HSE06@PBE predicts that monoclinic InGa3O6 in Cm, No. 8 (ε_biax = -0.8% in the (100) plane) has a calculated smallest direct gap of 3.513 eV. Experimentally, In0.5Ga1.5O3 (alloy, monoclinic beta-Ga2O3 type (dominant), C2/m) has a band gap of 4.55 eV (film).